Computed values

compound & space group & case & method & remark & result & experimental value \\
\hline
(100) intermetallic Pt4Cu3Al surface & No. 12 & 7.9 Å film & PBEsol & doubtful & density of electronic states g(E) within roughly 0.2 eV on either side of the Fermi level 0.581 states/eV per atom & - \\
K2SCl6 & No. 12 & - & PBEsol+D3 & doubtful & me* 0.46 mₑ & - \\
yttrium scandium indium nitride (YSc4InN6) & No. 156 & Zr_Sc (site 3 of 4), 1 in 12 & r²SCAN+SOC & - & computed width of the largest electronic gap close to EF 0.691 eV; computed gap between the highest occupied and lowest unoccupied levels 0.000 eV & - \\
ordered Hg0.25Zn0.75Se & No. 156 & - & r2SCAN & - & harmonic mean of the directional hole effective masses 0.279 mₑ & - \\
ordered In0.25Ga0.75Se & - & two-dimensional (2D) nanosheet & HSE06 & - & computed width of the largest electronic gap close to EF 2.556 eV; computed gap between the highest occupied and lowest unoccupied levels 2.556 eV & - \\
SrPt2Si & P3212 & Ca substituting for Sr, 1 in 9 & r2SCAN & - & unit-cell edge length a 6.151 Å; c lattice constant 7.380 Å; mean dopant–neighbour distance over the 20 closest atoms 3.499 Å; ΔV/V (per-atom volumes) -0.537 % & - \\
sodium copper silver chloride (Na4CuAgCl6) & No. 65 & - & mTASK & doubtful & harmonic mean of the directional hole effective masses 3.780 mₑ & - \\
Ca5Sb3 & P63/mcm & - & r2SCAN & - & density of electronic states g(E) within roughly 0.4 eV on either side of the Fermi level 0.262 states/eV per atom & - \\
delta-FeAl3Si2 & No. 60 & Zn_Si, 1 in 8 & HSE06 & doubtful: the average over energy may be far from the value at the Fermi level itself, and can even change the other way & density of electronic states g(E) within roughly 0.4 eV on either side of the Fermi level 0.180 states/eV per atom & - \\
manganese aluminum silicide (Mn3Al2Si3) & No. 2 & Sb_Si (next to 1 Al and 6 Mn), 1 in 12 & r²SCAN+rVV10 & doubtful & net spin magnetization integrated over the cell 10.98 μ_B & - \\
chalcopyrite ZnGeAs2 & - & Bi_As, 1 in 16 & MACE-MPA-0 (machine-learned potential) & - & ΔE_sub 1.0 eV & - \\
TaTi2Mo5 & P42/mmc & - & HSE06 & - & computed electronic band gap 0.0 eV & - \\
ordered Zr0.5Ti0.5SeTe & No. 156 & S_Te (next to 3 Ti), 1 in 8 & r²SCAN+D3(BJ) & - & unit-cell edge length a 3.747 Å; c lattice constant 12.81 Å; mean dopant–neighbour distance over the 3 closest atoms 2.452 Å; ΔV/V (per-atom volumes) -1.903 % & - \\
Rb4CaCdSn2 & C2/m & - & LAK & doubtful: it includes the strain energy of another functional's geometry & alloy formation enthalpy from the Cmcm parent compounds Rb2CdSn and Rb2CaSn -19.13 meV/atom & - \\
yttrium carbide (Y2C) & No. 164 & (11-20) surface, 7.1 Å film & r²SCAN+SOC & - & density of electronic states g(E) within roughly 0.2 eV on either side of the Fermi level 0.492 states/eV per atom & - \\
Rb2TcF6 & P-3m1 & neutral F interstitial, 27-atom cell & PBEsol & doubtful: the average over energy may be far from the value at the Fermi level itself, and can even change the other way & density of electronic states g(E) within roughly 0.4 eV on either side of the Fermi level 0.794 states/eV per atom & - \\
(100) intermetallic BaMgAg surface & No. 129 & 9.4 Å film & r2SCAN & doubtful & density of electronic states g(E) within roughly 0.2 eV on either side of the Fermi level 0.618 states/eV per atom & - \\
zirconium platinum germanide (Zr6PtGe2) & No. 157 & Pt_Zr^{0} (4-fold site), 27-atom cell & HISS & - & density of electronic states g(E) within roughly 0.4 eV on either side of the Fermi level 0.608 states/eV per atom & - \\
(11-20) MgPb2SSe2 surface & No. 156 & 10.2 Å film & PBEsol & - & computed electronic band gap 1.0 eV & - \\
gallium sulfide (GaS) & No. 166 & - & HSE06+D3(BJ) & - & computed width of the largest electronic gap close to EF 2.414 eV; computed gap between the highest occupied and lowest unoccupied levels 2.414 eV & GaS (3-layer polytype, R-3m): band gap 2.55 eV (film, room-temperature photoluminescence) \\
Ca2Ni6GeC & No. 166 & - & r2SCAN & - & unit-cell edge length a 5.290 Å; c lattice constant 17.20 Å & - \\
lithium niobite (LiNbO2) & - & Sb_Li, 1 in 8 & HSE06 & - & ΔE_sub 8.5 eV & - \\
intermetallic CsKZnSn & No. 11 & Sn_i^{0}, 32-atom cell, from the pure elements & r2SCAN & - & formation energy 1.1 eV & - \\
(100) intermetallic Hf4CoBi2 surface & No. 140 & 10.9 Å film & r²SCAN+rVV10 & - & work function φ 4.3 eV & - \\